Simulation summary

IrCo2Ga in F-43m, (110) surface, 6.2 Å film
functional: DFT (PBEsol)
D(E) averaged from about 0.2 eV below to about 0.2 eV above E_F: 1.368 states/eV per atom
spin polarization P close to the Fermi level: -68.11 %
maximum local spin moment: 1.919 μ_B

BaCaSn, (001) thin film, thickness of about 10 Å, with substitution of the outermost Ba by Pd
functional: HSE06 hybrid DFT
computed bandgap energy: 0.00 eV

Mg₄Au₂In in R-3m, neutral missing Mg atom (10-fold site), 28-atom cell, chemical potentials of the pure elements
functional: revTPSS
remark: doubtful: it includes the strain energy of another functional's geometry
formation enthalpy: 0.75 eV

Sc₃MnNi₂ (110) in P4/mmm, film thickness 4.4 Å
functional: DFT (PBEsol)
electron work function: 3.30 eV

K2Pd3Se4 in Fmmm
functional: r2SCAN meta-GGA
heat of formation: -0.81 eV/atom

BaSn₂Te₃ (110) in Pmc2₁, film thickness 4.1 Å
functional: DFT-LDA
remark: doubtful: it includes the strain energy of another functional's geometry
surface energy: 0.41 J/m^2

LaNiO₆At in P312
functional: HSE06 hybrid DFT
computed highest occupied to lowest unoccupied eigenvalue gap: 1.304 eV

SrCaO₄ (010) in C2/m, film thickness 7.1 Å
functional: r2SCAN+D4
ionisation energy: 3.79 eV

VMo4GeSi2 in I4/mcm, (101) surface, 6.5 Å film
functional: r2SCAN meta-GGA
D(E) averaged from about 0.2 eV below to about 0.2 eV above E_F: 0.704 states/eV per atom

Mg₄CuGa in C2/c
functional: r2SCAN meta-GGA
heat of formation: -0.09 eV/atom

In₂MnZr₂S₆ in C2/m, Pb incorporated on the In sublattice, 1 in every 6 substituted
functional: r2SCAN meta-GGA
remark: not the ground state
energy of substitution: 0.48 eV

LaYO₃ (10-11) in P6/mmm, film thickness 16.2 Å
functional: HSE12
computed minimum vertical band gap: 3.845 eV

Ca2Rh in Fm-3m, (111) surface, 7.9 Å film
functional: DFT (PBEsol)
electron work function: 2.62 eV

C49 TiSi₂ in Cmcm
functional: HISS
D(E) averaged from about 0.4 eV below to about 0.4 eV above E_F: 0.202 states/eV per atom

Sc₂GeSe₄ in I4₁/amd, Al incorporated on the Ge sublattice, 1 in every 4 substituted
functional: TM
remark: doubtful: it includes the strain energy of another functional's geometry
energy of substitution: -1.06 eV

pyrochlore La₂Sn₂O₇, Cu incorporated on the Sn sublattice, 1 in every 8 substituted
functional: HSE06 hybrid DFT
energy of substitution: 6.85 eV

Rh₇In in Fm-3m, Ag incorporated on the In sublattice, 1 in every 4 substituted
functional: r2SCAN+SOC
D(E) averaged from about 0.4 eV below to about 0.4 eV above E_F: 1.102 states/eV per atom

LaPd₄Sn₆ (001) in I-42m, film thickness 5.0 Å
functional: DFT (PBEsol)
remark: doubtful
D(E) averaged from about 0.2 eV below to about 0.2 eV above E_F: 0.599 states/eV per atom

Ca₂Pt₃AlGe₄ in P-4m2, neutral H in an interstitial position, 30-atom cell, chemical potentials of the pure elements
functional: r2SCAN+SOC
formation enthalpy: 0.46 eV

WSSe in Pnnm, neutral S vacancy, 24-atom cell, from the pure elements
functional: DFT-LDA
remark: doubtful: it includes the strain energy of another functional's geometry
formation enthalpy: 4.03 eV

Ba2TiSe4 in I4/mmm, (100) surface, 9.8 Å film
functional: PET-OMat-S (machine-learned potential)
surface energy: 0.29 J/m^2

Ba₃W₂O₉ in R-3m, Cs incorporated on the Ba sublattice (site 2 of 2), 1 in every 6 substituted
functional: DFT (PBEsol)
total magnetization of the cell: 1 μ_B
maximum local spin moment: 0.132 μ_B

scheelite-type ScVO₄ in I4₁/a, Zn incorporated on the vanadium sublattice, 1 in every 4 substituted
functional: HSE06 hybrid DFT
computed widest band gap in the vicinity of the Fermi level: 1.264 eV
computed highest occupied to lowest unoccupied eigenvalue gap: 0.000 eV
total magnetization of the cell: 3 μ_B
maximum local spin moment: 0.690 μ_B
experiment: undoped ScVO4 (I41/amd): optical gap = 3.49 eV (77 K, lowest band of the luminescence excitation spectrum)

Ca₃Mg₄Ge₄ in C2/m, neutral missing Ca atom (13-fold site), 33-atom cell, chemical potentials of the pure elements
functional: PET-OMAD-S (machine-learned potential)
formation enthalpy: 2.02 eV

Ti₂InN (11-20) in P6₃/mmc, film thickness 6.1 Å
functional: DFT-LDA
electron work function: 3.36 eV

HfTa4Nb5 in P4/mmm, (101) surface, 12.9 Å film
functional: HISS
D(E) averaged from about 0.2 eV below to about 0.2 eV above E_F: 0.891 states/eV per atom

Sc₂Pt₃IrGe₄ in C222
functional: DFT-LDA
D(E) averaged from about 0.4 eV below to about 0.4 eV above E_F: 0.457 states/eV per atom

GeSiC in P-3m1, neutral antisite Si on the Ge sublattice, simulation box of 24 atoms
functional: DFT (PBEsol)
D(E) averaged from about 0.4 eV below to about 0.4 eV above E_F: 0.141 states/eV per atom

Mg₆AgAl in I4/mmm
functional: SG4
D(E) averaged from about 0.2 eV below to about 0.2 eV above E_F: 0.358 states/eV per atom

YIrGe (110) in Pnma, film thickness 5.4 Å
functional: optB88-vdW
D(E) averaged from about 0.2 eV below to about 0.2 eV above E_F: 0.541 states/eV per atom

Al2AsSb in I-42d, Pb substituting for Al, 1 in 20
functional: HSE06 hybrid DFT
computed widest band gap in the vicinity of the Fermi level: 1.218 eV

SrPt₄ZnSb in P-1, neutral interstitial Pt, simulation box of 42 atoms
functional: HISS
D(E) averaged from about 0.4 eV below to about 0.4 eV above E_F: 0.215 states/eV per atom